1. Ca2RuO4 (Pbca): r²SCAN+rVV10 ΔHf -2.43 eV atom⁻¹
2. Ti3Zn2O8 (P63mc), substitutional lanthanum on the titanium site (LaTi): r²SCAN, against HSE06's band edges donor level below the CBM 3.04 eV, defect acceptor level above the valence band edge 0.99 eV, depth of the defect's deepest level from the nearer band edge 0.99 eV
3. NiZr5Sb3 (P63/mcm), (0001) face, spin-paired calculation: PBEsol γ_surf 1.58 J/m2
4. Ta16PbSr7O48 (Cm): r²SCANh computed energy band gap 4.22 eV
5. PtNiCeGe2 (P21/m): r2SCAN (remark: 44% if the elements aren't told apart) area fraction of the dominant facet family in the Wulff shape 23 %
6. La2Pd3Cd (Pnma), (110) surface: r2SCAN work function Φ 2.86 eV
7. CuNaTe2 (P4/nmm), (102) face: r2SCAN work function Φ 4.76 eV
8. Zn3HgO4 (Pmn21), substitutional thallium on the mercury site (TlHg): a hydrogen-like model (on r²SCAN's band mass) (remark: a hydrogen-like estimate) donor level below the CBM 0.01 eV, depth of the defect's deepest level from the nearer band edge 0.01 eV
9. Th3Cs2Te6 (C2/m): PBEsol magnetic moment 0.00 μB per atom
10. Ca2Ga3 (Immm), (112) surface: r2SCAN (remark: on (112), next to Ca and Ga) final-state energy for H2 dissociation onto adjacent sites (r2SCAN) -0.67 eV
11. HfLi2I6 (R-3): r²SCAN+D4 mass per unit volume 5.06 g/cm3, energy relative to the most stable decomposition products -20 meV per atom
12. Cu4LaLi2 (I4/mmm): r2SCAN mass per unit volume 6.04 g/cm3, energy relative to the most stable decomposition products 40 meV per atom, cohesive energy of the solid 3.31 eV atom⁻¹, electronic DOS g(EF) 0.58 per eV per atom
13. rutile MoO2: r²SCAN+U magnetic moment 0.67 μB per atom
14. Ti3InB (Pm-3m): r2SCAN crystal elongation from the Wulff construction 1, ECS flatness 1, area fraction of the dominant facet family in the Wulff shape 51 %, area-weighted mean surface energy from the Wulff construction 2.177 J/m2, E_f of a 5 nm nanoparticle -0.193 eV atom⁻¹, degree of sphericity of the equilibrium crystal habit 0.94
15. SnGe7Si16S48 (C2): r²SCANh magnetic moment 0.00 μB per atom
16. diopside (MgCaSi2O6): r²SCAN+rVV10 compression modulus 121 GPa [experimental value: bulk modulus = 104.1 GPa (monoclinic clinopyroxene, single crystal, 300 K, single-crystal XRD in diamond anvil cell)]